DFT results

- Li4Mg2AlSi in P-4m2, no. 115: DFT-HSE06 formation energy -0.18 eV per atom
- CrO in C2: r2SCAN+U formation energy -1.75 eV per atom
- AuCrSe2 in P63/mmc, no. 194: DFT-r2SCAN formation energy -0.56 eV per atom
- CsMnCrI6 in C2, no. 5: r2SCAN+U formation energy -0.81 eV per atom
- thorium hexaboride (ThB6) in Pm-3m, no. 221, without spin polarization: DFT-r2SCAN formation energy -0.53 eV per atom; vs experimental value: ThB6 (cubic, Pm-3m): formation enthalpy = -228 kJ/mol (298 K)
- Rb3AlF6 in Fm-3m, no. 225: DFT-PBE formation energy -3.12 eV per atom
- Sc2Fe3Rh in R-3m, no. 166: DFT-r2SCAN formation energy -0.39 eV per atom
- NaYbLuF6 in P3: DFT-r2SCAN formation energy -3.98 eV per atom
- RbAg2As in I41/amd: HSEsol formation energy -0.15 eV per atom
- Ti3VMo3 in Pmm2, no. 25, without spin polarization: r2SCAN+rVV10 formation energy 0.00 eV per atom
- Cs3OCl in R-3, no. 148: DFT-r2SCAN formation energy -1.56 eV per atom
- CaFeRh2B2 in Cmmm, no. 65: DFT-PBE formation energy -0.47 eV per atom
- MnB2O4 in C2, no. 5: r2SCAN+U formation energy -2.49 eV per atom
- Nb3Ir in Pm-3n, no. 223: DFT-r2SCAN formation energy -0.49 eV per atom
- Mn2Ge3O8 in C2/m: r2SCAN+U+rVV10 formation energy -1.98 eV per atom
- Co2TiSi in Fm-3m, no. 225: DFT-PBE formation energy -0.67 eV per atom; vs experimental value: formation enthalpy = -245.6 kJ/mol (powder, 298 K, high-temperature direct synthesis calorimetry)
- CsPd3O4 in P4/mmm, no. 123: DFT-r2SCAN formation energy -0.58 eV per atom
- Li2Mn2(SO4)3 in Fmm2: DFT-r2SCAN formation energy -1.83 eV per atom
- ZnCo3O4 in Pmn21, no. 31: DFT-r2SCAN formation energy -1.23 eV per atom
- PbNb(BF4)F6 in P1, no. 1: r2SCAN+rVV10 formation energy -3.12 eV per atom
- PdTlPb in Cmce, no. 64: DFT-r2SCAN formation energy -0.20 eV per atom
- LiCoF4 in P21212, no. 18: r2SCAN+U formation energy -2.50 eV per atom
- Ti2Ni9Sn in R-3m, no. 166: DFT-r2SCAN formation energy -0.32 eV per atom
- ScPtGa4 in Cmcm, no. 63: DFT-r2SCAN formation energy -0.61 eV per atom